DFT results

According to DFT (LDA), BaSnN3 [Pm-3m] (at 3 GPa) has a cell volume per atom of 14.4 Å³/atom.
According to HSE06@PBE, LiCO2 [P21/c] has a theoretical smallest direct gap of 5.265 eV.
At the DFT (r2SCAN) level, Li4Ti5Ni3O16 [Cm, monoclinic] shows a theoretical Eg sampled on the k-grid (possibly larger than the full-zone gap, set to 0 when less than 0.1 eV) of 0.26 eV.
At the DFT (LDA) level, GaAlSb2 [R3m] (-0.75% uniaxial strain along [0001]) shows a lowest q = 0 optical phonon frequency ν_opt (minus sign if imaginary) of 45.72 cm^-1.
At the MS2 level, defect chalcopyrite mercury gallium selenide [I-4, tetragonal] (+1.5% uniaxial strain along [001], other dimensions held) shows an electron effective mass of 0.13 mₑ.
According to PBE+U, Ba2EuBr6 [P42/mnm, tetragonal] has a unit-cell parameter a of 7.373 Å and a c-axis length of 14.70 Å.
At the PET-OMAD-S (machine-learned potential) level, ZrVRe [Imma, orthorhombic] (remark: without LO-TO splitting) shows a highest-frequency Γ mode without LO–TO splitting of 325 cm^-1.
According to DFT (PBEsol), InAl5N6 [P3m1, trigonal] (at 15 GPa) (remark: without LO-TO splitting) has a highest-frequency Γ mode without LO–TO splitting of 903 cm^-1.
At the SevenNet-l3i5 (machine-learned potential) level, TiMo [Cmmm, orthorhombic] (+1% uniaxial strain along [010], other dimensions held) shows a lowest q = 0 optical phonon frequency ν_opt (minus sign if imaginary) of 105.7 cm^-1.
At the WC level, Bi3Sb [Cm, monoclinic] (remark: doubtful) shows a DOS within ~0.2 eV of EF of 0.096 states/eV per atom.
At the PET-OMat-S (machine-learned potential) level, LaCrGe3 [P63/mmc, hexagonal] (+1.5% biaxial strain in the (11-20) plane) shows a strain energy per atom of 4.398 meV per atom and a mean biaxial stress (tension positive) of 2.343 GPa.
According to DFT (PBEsol), ordered Al0.25Ga0.75N [Cm, monoclinic] (Cm order with 46% unlike pairs) has a theoretical density of 5.446 g/cm^3, a mean nearest-neighbour distance of 1.915 Å, a unit-cell parameter a of 10.28 Å, a unit-cell parameter b of 6.326 Å, a c-axis length of 7.512 Å and an angle β between the conventional lattice vectors a and c of 133.2 deg.
According to DFT (PBE), Co3NiSi8 [Pmmm, orthorhombic] (+1% uniaxial strain along [001]) has a unit-cell parameter a of 3.795 Å, a unit-cell parameter b of 5.346 Å, a c-axis length of 7.653 Å, a theoretical density of 4.921 g/cm^3, a mean nearest-neighbour distance of 2.316 Å and a minimum distance from Co to its nearest neighbors of 2.310 Å.
At the DFT (PBE) level, Ge3C [P3m1, trigonal] shows a unit-cell parameter a of 3.639 Å, a c-axis length of 6.172 Å, a theoretical density of 5.392 g/cm^3, a mean nearest-neighbour distance of 2.146 Å, a minimum distance from Ge to its nearest neighbors of 2.021 Å and a first-shell Ge bond distance (max.) of 2.486 Å.
According to DFT (r2SCAN), MnGa4O7 [Cmcm, orthorhombic] has a theoretical Eg sampled on the k-grid (possibly larger than the full-zone gap, set to 0 when less than 0.1 eV) of 0.81 eV.
At the DFT (LDA) level, ZrOS [P-4m2] (at 10 GPa) shows a cell volume per atom of 14.9 Å³/atom. In experiments on ZrOS (P213) at ambient pressure, the volume is 15.40 Å³/atom (diffraction).
According to PET-OMat-S+D3(BJ) (machine-learned potential), Cs4CdPb3Br12 [Im-3m, cubic] (-1.2% biaxial strain in the (001) plane) has a strain energy per atom of 2.031 meV per atom and a mean biaxial stress (tension positive) of -0.705 GPa.
According to GW (G0W0@PBE), wurtzite aluminum phosphide [P63mc, hexagonal] (+1% uniaxial strain along [1-100]) has a theoretical smallest direct gap of 3.228 eV. Measurements on unstrained AlP (zincblende, F-43m) find a smallest direct gap of 3.62 eV (300 K, excitonic gap, photoluminescence).
At the PET-OMat-S (machine-learned potential) level, Cu2InGaO4 [P-3m1, trigonal] (+1.6% biaxial strain in the (10-10) plane) shows a cell volume per atom of 13.0 Å³/atom.
According to r2SCAN+rVV10, tungsten mononitride [P63/mmc, hexagonal] has a DOS within ~0.2 eV of EF of 0.377 states/eV per atom and a ⟨vF⟩ of 8.495 10⁵ m/s.
According to DFT (r2SCAN), Ti6ZnSb [P-6m2] (at 7.5 GPa) has a DOS within ~0.2 eV of EF of 0.709 states/eV per atom.
According to DFT (PBE), Pb2HfTiO6 [Pmm2] has a cell volume per atom of 13.9 Å³/atom.
At the DFT (PBEsol) level, LaIn3 [Pm-3m] shows a cell volume per atom of 25.9 Å³/atom.
At the optB88-vdW level, Ga3AsSb2 [I-4m2, tetragonal] (remark: doubtful: it includes the strain energy of another functional's geometry) shows a ΔEf of -0.18 eV per atom.